Computed values

We ran PBEsol on BiAgS₂ in R3̄m ([112̄0] axis strained uniaxially by +2.4%) and found that its wavenumber of the lowest-lying optical phonon at the Brillouin zone centre (negative if imaginary) is 64.04 cm⁻¹.

When IrO₂ in P4₂/mnm ([001] axis strained uniaxially by +2%) is calculated with PBE, the cell volume per atom is 11 Å³ per atom. In the lab, unstrained IrO2 (P42/mnm) shows a volume of 10.68 Å³/atom (diffraction).

We ran PBEsol on inverse trirutile Cr2WO6 in P42/mnm (spins alternating (100) planes) and found that its total magnetic moment per atom is 0.0 μ_B/atom.

We ran rev-vdW-DF2 on WMoTe4 in P-3m1 (+1.5% biaxial strain in the (0001) plane) and found that its average in-plane normal stress (+ tensile, − compressive) is 2.165 GPa.

We ran r2SCAN on rock-salt RbI in Fm3̄m (at p = 0.5 GPa) and found that its unit-cell edge length a is 7.304 Å, its ρ_calc is 3.620 g/cm3, its average nearest-neighbor distance ⟨d_NN⟩ is 3.652 Å, its shortest Rb–neighbor distance in the first coordination shell is 3.652 Å, its distance from rubidium to the furthest atom in its first coordination sphere is 3.652 Å and its ΔV/V_0 is -3.991 %. In experiments on RbI (NaCl structure, Fm-3m) at ambient pressure, the density is 3.564 g/cm³. In experiments on RbI (rock-salt, Fm-3m) at ambient pressure, a = 7.34 Å (298 K, powder X-ray diffraction).

We ran r2SCAN on a sheet of Al₂MgH₈ (biaxial strain ε_∥ = +1%) and found that its E_strain is 0.230 meV/atom and its mean normal membrane stress (tension positive) is 0.306 N/m.

We ran PBEsol on WGeO₄ in Cmmm and found that its wavenumber of the lowest-lying optical phonon at the Brillouin zone centre (negative if imaginary) is 107.4 cm⁻¹.

We ran PBE+U on TlNiFeEu₆ in Immm and found that its cell volume per atom is 33 Å³ per atom.

We ran PET-MAD-S 1.6 (machine-learned potential) on MgCd₅Te₆ in C2/m and found that its cell volume per atom is 28 Å³ per atom.

When TiHfSr₂O₆ in Pmm2 is calculated with PBEsol, the CBM effective mass is 1.51 m_0.

When MgLa in Pm3̄m (in the LaHg lattice) is calculated with PBEsol, the N(E) within ~0.2 eV of E_F is 0.923 states/eV per atom and the average Fermi velocity is 4.060 10⁵ m/s.

When PbMn₆Tb₁₂ in Im3̄ is calculated with PBE, the cell volume per atom is 25 Å³ per atom.